{"formula": "akimotoite (MgSiO3)", "sg": "R-3", "case": "+3% biaxial strain in the (0001) plane", "xc": "HSE06@PBE", "calculated band gap [eV]": 7.2, "experimental value": "unstrained MgSiO3 (enstatite, Pbca): band gap 8.8 eV (300 K, normal-incidence specular reflectance)"}
{"formula": "HfCl4", "sg": "P2/c", "xc": "PBE+D3(BJ)", "calculated band gap [eV]": 3.9}
{"formula": "ordered AlTe0.25Se0.5S0.25", "sg": "P3m1", "xc": "PBE+D3(BJ)", "calculated band gap [eV]": 0.8}
{"formula": "HfTiO4", "sg": "P21212", "xc": "DFT (r2SCAN)", "calculated band gap [eV]": 3.1, "experimental value": "HfTiO4 (orthorhombic, Pbcn): optical gap 3.42 eV (film, annealed, indirect allowed transition, XPS Hf:Ti 0.38:0.62, optical absorption)"}
{"formula": "ordered Cd0.8Hg0.2Te", "sg": "R3m", "case": "biaxial ε_∥ = -0.8%, (0001) plane", "xc": "DFT-PBEsol", "calculated band gap [eV]": 0.2, "experimental value": "unstrained Cd0.8Hg0.2Te (alloy, F-43m): band gap 1.05 eV (300 K, optical transmission)"}
{"formula": "ordered Cd0.5Zn0.5WO4", "sg": "P2", "case": "fixed MgZnW2O8 cell", "xc": "HSE06@PBE", "calculated band gap [eV]": 4.6}
{"formula": "Ti2ZnN2", "sg": "P4mm", "case": "pressure: 10 GPa", "xc": "DFT-PBEsol", "calculated band gap [eV]": 0.0}
{"formula": "α-Mg3Sb2", "case": "+1.6% strain along the [0001] axis, no transverse cell relaxation", "xc": "DFT (LDA)", "calculated band gap [eV]": 0.2, "experimental value": "unstrained Mg3Sb2 (hexagonal, P-3m1): band gap 0.82 eV"}
{"formula": "ScAl3C3", "sg": "P63/mmc", "case": "uniaxial strain ε = -0.5% along [0001]", "xc": "HSE03", "remark": "doubtful: the step to a band edge, which was taken from another method's bands, may not hold here", "calculated band gap [eV]": 0.5}
{"formula": "Ga2PBr", "sg": "R3m", "xc": "DFT (LDA)", "calculated band gap [eV]": 1.2}
{"formula": "AgNi2Sb", "sg": "R-3m", "case": "pressure: 4.5 GPa", "xc": "optB88-vdW", "calculated band gap [eV]": 0.0}
{"formula": "Nb4C3Hf", "sg": "P63/mmc", "case": "+3% biaxial strain in the (0001) plane", "xc": "DFT (LDA)", "calculated band gap [eV]": 0.0}
{"formula": "MnSe", "sg": "F-43m", "case": "ISPIN = 1", "xc": "DFT (r2SCAN)", "calculated band gap [eV]": 0.0, "experimental value": "MnSe (F-43m): band gap 3.4 eV (film)"}
{"formula": "Mo3Co3SnGeSi2", "sg": "Pm", "xc": "DFT (r2SCAN)", "calculated band gap [eV]": 0.0}
{"formula": "InS", "sg": "P63/mmc", "xc": "hybrid DFT (HSE06)", "calculated band gap [eV]": 1.7, "experimental value": "InS (orthorhombic, Pnnm): band gap 2.07 eV (4.2 K)"}
{"formula": "Pb4Sn2Bi2O13", "sg": "Imm2", "xc": "HSE06@PBE", "calculated band gap [eV]": 2.0}
{"formula": "InGaAs2", "sg": "P3m1", "case": "+1.5% biaxial strain in the (11-20) plane", "xc": "hybrid DFT (HSE06)", "calculated band gap [eV]": 0.2, "experimental value": "Ga0.5In0.5As (alloy): band gap 0.8 eV (polycrystal, 100 K, direct, n = 5e16 to 2.5e18 cm-3, photoconductivity)"}
{"formula": "ferroelectric LiTaO3", "case": "biaxial ε_∥ = +2.4%, (11-20) plane", "xc": "DFT-PBEsol", "calculated band gap [eV]": 3.5, "experimental value": "unstrained LiTaO3 (R3c): band gap 4.8 eV"}
{"formula": "Si2N2O", "sg": "Cmc21", "case": "-3.6% biaxial strain in the (010) plane", "xc": "HSE06@PBE", "calculated band gap [eV]": 7.1}
{"formula": "tetragonal PbTiO3", "sg": "P4mm", "case": "+3% uniaxial strain along [110]", "xc": "GLLB-SC", "calculated band gap [eV]": 3.4}
{"formula": "LuAlHfO5", "sg": "Amm2", "case": "at 2 GPa", "xc": "HSE06@PBE", "calculated band gap [eV]": 5.6}
{"formula": "Si2CGe", "sg": "Cm", "case": "biaxially strained by +2% in the (001) plane, cell otherwise fixed", "xc": "DFT-PBEsol", "calculated band gap [eV]": 0.0}
{"formula": "fluorite-type SiO2", "sg": "Fm-3m", "xc": "HSE06@PBE", "calculated band gap [eV]": 3.5, "experimental value": "SiO2 (quartz, P3121): band gap 9.0 eV (approximate)"}
{"formula": "CaO", "case": "biaxially strained by +3% in the (001) plane, cell otherwise fixed", "xc": "GW (G0W0 from PBEsol)", "calculated band gap [eV]": 5.7, "experimental value": "unstrained CaO (Fm-3m): band gap 7.03 eV"}